Compound; Space group; Case; Functional; Remark; Result; observed
CsAcS2; No. 166; As on the S site (AsS), on 1 of 14 sublattice sites; r²SCAN+D3(BJ); -; "net spin moment of the cell 1 μB; largest spin moment on one atom 0.626 μB"; -
Fe3Pd3PtNi2; Cm; -; r²SCAN; -; "mean distance from Pt to its 12 nearest neighbours 2.677 Å; mean distance from Pd to its 12 nearest neighbours 2.660 Å"; -
MnB2TiO6; No. 148; neutral missing Ti atom (VTi), vs. pure elements, 40 atoms/cell; HSE06; doubtful: it includes the strain energy of another functional's geometry; defect formation energy 11.76 eV; -
Cs3CoH6; Fm-3m; (110) surface, 12.4 Å film; SevenNet-0+D3(BJ) (machine-learned potential); -; surface energy 0.24 J/m2; -
PbPo; Fm-3m; -; r²SCAN; -; lattice constant a 6.670 Å; a = 6.59 Å (diffraction)
Rb3KS2; P-4m2; -; r²SCAN; -; "calculated widest gap near the Fermi level 2.372 eV; calculated gap between filled and empty levels 2.372 eV"; -
ZrTiPt2Si2; No. 26; -; HISS; doubtful: the average over energy may be far from the value at the Fermi level itself, and can even change the other way; density of states within about 0.4 eV of the Fermi level 0.150 states/eV per atom; -
A15 Nb3Te; -; Br on the Te site (BrTe), on 1 of 16 sublattice sites; PBEsol; -; density of states within about 0.4 eV of the Fermi level 0.537 states/eV per atom; -
(10-10) Mg5Bi surface; No. 155; 8.0 Å thin film; HSE03; doubtful: it includes the strain energy of another functional's geometry; surface energy 0.56 J/m2; -
HfZrNb2S8; No. 12; P on the S site (PS) (site 1 of 4), on 1 of 16 sublattice sites; HSE06+D3(BJ); doubtful: it includes the strain energy of another functional's geometry; substitution energy 1.63 eV; -
BiSbOS2; Cm; -; SevenNet-0 (machine-learned potential); -; volume 24.0 Å³/atom; -
(10-10) Y3PtGa3Sn2 surface; No. 189; 6.3 Å thin film; r²SCAN; -; "mean distance to the nearest neighbour 2.785 Å; distance between the film's outermost nuclei 4.755 Å; shortest distance between two atoms 2.688 Å"; -
La2Y6Ag3Au; No. 107; -; r²SCAN; -; calculated band gap 0.00 eV; -
Ti5Zn2Ga5; C2/m; -; HSE06; -; density of states within about 0.4 eV of the Fermi level 0.386 states/eV per atom; -
Ba3Zn2Pb4; No. 12; -; r²SCAN; -; energy of formation -0.58 eV/atom; -
Pd4Ag; No. 166; neutral missing Pd atom (VPd) (next to 12 Pd), 35 atoms/cell; HSE03; -; density of states within about 0.4 eV of the Fermi level 1.018 states/eV per atom; -
In4Ga3P6As; No. 160; Ge on the Ga site (GeGa) (site 1 of 3), on 1 of 9 sublattice sites; r²SCAN+rVV10; doubtful; substitution energy 1.52 eV; -
Ni3Ge2; No. 166; -; WC; -; density of states within about 0.2 eV of the Fermi level 0.583 states/eV per atom; -
LaNiCuAl2; No. 129; -; HSE06; -; calculated band gap 0.00 eV; -
Bi3GaO6; No. 14; -; PBEsol; -; bulk modulus 128 GPa; -
Pt9CuZn2; No. 123; -; r²SCAN; -; "lattice constant a 3.885 Å; lattice constant c 11.65 Å"; -
Sc2Ir; No. 227; Co on the Ir site (CoIr), on 1 of 8 sublattice sites; PBEsol; -; substitution energy 1.49 eV; -
(11-20) La2IrAg surface; No. 166; 4.2 Å thin film; HSE06; -; calculated band gap 0.00 eV; -
Mg3CdZn2Se6; No. 8; neutral Cd-on-Zn antisite defect (CdZn) (site 2 of 2), 36 atoms/cell; r²SCAN; -; "calculated widest gap near the Fermi level 2.089 eV; calculated gap between filled and empty levels 2.089 eV"; -